rhombohedral CoCu2Al (space group R3m), (11-20) surface, 7.8 Å thick film / HSE06 / theoretical band gap 0.0 eV
orthorhombic Be3ZnTe2S2 (space group Cmm2) / optPBE-vdW / bulk elastic modulus 64 GPa
K2AcBiSe4 (space group P2/m), neutral Se interstitial, 32-atom cell / HSE06 / theoretical largest energy gap near the Fermi level 2.352 eV / theoretical occupied-unoccupied gap 2.352 eV
orthorhombic AgIn5 (space group Cmmm), (010) surface, 13.1 Å thick film / r²SCAN-L / work function 4.1 eV
cubic La2Hf3O9 (space group I23), V_{O}^× (site 2 of 2), 28 atoms/cell / HSE06 / theoretical largest energy gap near the Fermi level 3.267 eV / theoretical occupied-unoccupied gap 1.080 eV
Ca3RhGa3Ge2 (space group P-62m) / HSE06 (remark: doubtful: it includes the strain energy of another functional's geometry) / formation energy from the elements -0.6 eV atom⁻¹
trigonal PdAl6Ge2 (space group P31m) / r²SCAN / electronic density of states near the Fermi level (within about 0.4 eV) 0.297 states/eV per atom
211 MAX phase Ta2AlC, Mn_{Al}, 25% Mn-doped / HSEsol / electronic density of states near the Fermi level (within about 0.4 eV) 0.262 states/eV per atom
Mg2BN2Br (space group C2/c) / PBEsol / theoretical lowest direct band-gap energy E_dir 3.733 eV
monoclinic SnSi5Ge8 (space group Cm) / r²SCAN / ρ_calc 4.439 g/cm3 / mean nearest-neighbour distance 2.413 Å / unit-cell parameter a 13.23 Å / b-axis length 3.986 Å / c lattice constant 11.98 Å / interaxial angle β in the conventional cell 95.73 °
Ba4Cu3O6Se (space group Im-3m), neutral Cu vacancy, 28-atom cell, from the pure elements / r²SCAN-L (remark: doubtful: it includes the strain energy of another functional's geometry) / formation energy E_f 1.6 eV
Sr2PdNiAs4 (space group Pm), Pt substituting for Pd, 1 in 4 / HSE03 / electronic density of states near the Fermi level (within about 0.4 eV) 0.323 states/eV per atom
hexagonal Hf3PtCu2Zn3 (space group P-62m), (10-10) surface, 5.9 Å thick film / r²SCAN+SOC / work function 3.7 eV
LaBiAl2O6 (space group R3), Sn substituting for Bi, 1 in 4 / r²SCAN+rVV10 / total spin magnetic moment of the cell 1 Bohr magnetons / largest on-site spin moment 0.235 Bohr magnetons
tetragonal La2IrAu3Al4 (space group P-4m2) / r²SCAN / electronic density of states near the Fermi level (within about 0.4 eV) 0.533 states/eV per atom
PdTl2Br2Cl4 (space group I4/mmm), (100) surface, 10.4 Å film / SG4 (remark: doubtful: it includes the strain energy of another functional's geometry) / γ_surf 0.1 J/m^2
tetragonal TaV2Mn3 (space group P4/mmm), (101) surface, 8.3 Å thick film / HSE06 (remark: doubtful: it includes the strain energy of another functional's geometry) / γ_surf 3.8 J/m^2
rhombohedral Mg2GaIn3O8 (space group R3m) / HSE06 / formation energy from the elements -2.0 eV atom⁻¹
tetragonal Mg3TiRh4 (space group P4/mmm), Pd_{Rh}, 1/16 substitution / MS-PBEl (remark: doubtful: it includes the strain energy of another functional's geometry) / energy of substitution -0.4 eV
Zr2N2S (space group P-3m1) / r²SCAN+SOC / theoretical band gap 0.9 eV [measured: Zr2N2S (P63/mmc): optical gap 2.9 eV (film, nanostructure, 99 nm, ellipsometry)]
cubic Hf2Pd (space group Fd-3m), N_{i}^×, 24 atoms/cell / r²SCAN+rVV10 / electronic density of states near the Fermi level (within about 0.4 eV) 0.811 states/eV per atom
monoclinic Hf4ZrSe10 (space group C2/m) / r²SCAN+D3(BJ) / cell volume per atom 25 A^3/atom
tetragonal Fr4TlBr5 (space group I4) / LAK (remark: doubtful: it includes the strain energy of another functional's geometry) / formation energy from the elements -1.9 eV atom⁻¹
monoclinic CsTiTe2 (space group C2/c), V_{Ti}^×, 32 atoms/cell / CAM-B3LYP / theoretical largest energy gap near the Fermi level 4.099 eV / theoretical occupied-unoccupied gap 4.099 eV / total spin magnetic moment of the cell 4 Bohr magnetons / largest on-site spin moment 0.989 Bohr magnetons